With PBE, we obtain for orthorhombic Ge2SiN4 (space group Imma) an average electron effective mass of 0.41 m0.

Calculations on cubic perovskite SrTiO3 (under uniaxial strain of -3% in the [111] direction) with rSCAN yield an average electron effective mass of 0.60 m0. Experiment gives SrTiO3 (Pm-3m) an electron mass of 1.5 mₑ (a cyclotron mass, at a low temperature, by quantum oscillations, on electron-doped single crystals).

With r²SCAN, we obtain for orthorhombic ordered Ge1.5Si1.5N4 (space group Imm2) an average electron effective mass of 0.36 m0.

With revPBE+D3(BJ), we obtain for tetragonal Mg3SSe2 (space group I-4m2) an average electron effective mass of 0.22 m0.

With LDA, we obtain for ZnSiO3 (space group Ibam) (-1% uniaxial strain along [010]) an average electron effective mass of 0.45 m0.

Calculations on hexagonal ordered Mg0.25Zn0.75Te (space group P63mc) (constrained to the Zn3CdTe4 lattice) with PBEsol yield an average electron effective mass of 0.11 m0.

With GLLB-SC, we obtain for ScGa2AlSe6 (space group Cm) (at 3 GPa) an average electron effective mass of 0.36 m0.

Calculations on Mg3ZnTe4 (space group P-43m) (-1% biaxial strain in the (111) plane) with TPSS (remark: doubtful) yield an average electron effective mass of 0.18 m0.

With PBEsol, we obtain for orthorhombic ordered SrHf0.5Zr0.5O3 (space group Pmm2) an average electron effective mass of 0.57 m0.

With vdW-DF-cx, we obtain for Hf3N2O3 (space group Cmcm) (-2.25% uniaxial strain along [100], other dimensions held) an average electron effective mass of 0.82 m0.

Calculations on orthorhombic ordered Sc0.4In0.4Ga0.2N (space group Imm2) with PBEsol yield an average electron effective mass of 0.15 m0.

With GFN1-xTB (tight binding), we obtain for tetragonal HfSi5N8 (space group I-4) an average electron effective mass of 4.35 m0.